Calculated properties

Calculations on Ti3Ir2NiAl2Si (space group Amm2) with r²SCAN yield a ρ of 8.573 g cm⁻³, an average nearest-neighbor distance of 2.517 Å, a lattice parameter along the a axis of 2.995 Å, a lattice parameter b of 12.18 Å, a c-axis lattice parameter of 7.102 Å and an avg. NN distance at the Al site (12 neighbors) of 2.780 Å.

With PBEsol+DMFT, we obtain for intermetallic MnMo7 (space group P4/mmm) (+1.6% biaxial strain in the (100) plane, other dimensions held) a maximum dynamically screened moment of a d shell in the paramagnetic state of 1.815 μB, a largest equal-time local magnetic moment of any d shell of 2.648 μB and a quasi-particle mass in units of the bare band mass of 2.131.

With r2SCAN+rVV10, we obtain for HfPd2Se6 (hafnium palladium selenide) (space group C2/m) an avg. NN distance at the Hf site (6 neighbors) of 2.662 Å.

With HSE06+D3, we obtain for 2H beta-GaSe (+1% uniaxial strain along [0001]) a calculated direct gap E_g,dir of 2.019 eV, a median photon energy hν for optical transitions of 5.861 eV, a strain-induced change in total energy of 0.118 meV per atom and a σ_uniaxial (tensile > 0) of 0.183 GPa. When unstrained GaSe (P63/mmc) is measured, the smallest direct gap is 1.97 eV (powder, diffuse reflectance).

Calculations on Cd3Pb2Se5 (cadmium lead selenide) (space group Imm2) with PBEsol yield a CBM effective mass of 0.54 mₑ.

With HSE06, we obtain for HfSn2NbS8 (space group C2/m) a calculated band gap of 0.00 eV.

With PBEsol, we obtain for Al3Ga4N4As3 (space group Imm2) an electronic density of states near the Fermi level (within about 0.4 eV) of 0.114 states/eV per atom.

Calculations on TiNiGe (titanium nickel germanide) (space group P-62m) (at 20 GPa) with PBEsol yield a volume per atom of 12.3 Å³/atom.

With rev-vdW-DF2, we obtain for beta-TeO2 (-1.5% biaxial strain in the (001) plane) a CBM effective mass of 0.48 mₑ.

Calculations on B1 ZnO (-0.75% uniaxial strain along [001]) with LDA+U yield a calculated direct gap E_g,dir of 3.315 eV. When unstrained ZnO (P63mc) is measured, the band gap is 3.37 eV (300 K).

With PBEsol, we obtain for intermetallic NbCo (space group Pnma) an electronic density of states near the Fermi level (within about 0.4 eV) of 1.063 states/eV per atom.

Calculations on ScOI (space group C2/m) (-2% biaxial strain in the (100) plane) with r2SCAN+D3(BJ) yield a hole effective mass m_h* harmonically averaged over directions of 0.668 mₑ, a strain-induced change in total energy of 9.285 meV per atom and a mean in-plane stress (negative in compression) of -3.460 GPa.

Calculations on NaSr2Fe2N3 (sodium strontium iron nitride) (space group C2/c) (-4.5% uniaxial strain along [100]) with mBJ yield a largest on-site spin moment of 2.706 μB.

Calculations on Bi2SiN2O2 (space group P-3m1) (on the lattice of Bi2CN2O2) with r²SCAN yield a CBM effective mass of 0.63 mₑ.

Calculations on GdCdAsO (space group P4/nmm) with v2-sregTM yield a hole effective mass m_h* harmonically averaged over directions of 0.310 mₑ and a largest on-site spin moment of 6.782 μB.

With PET-OMat-S (machine-learned potential), we obtain for CoRuNi2 (space group Pmm2) (P4mm order) a total energy with respect to the Pmm2-ordered phase of 6.186 meV per atom.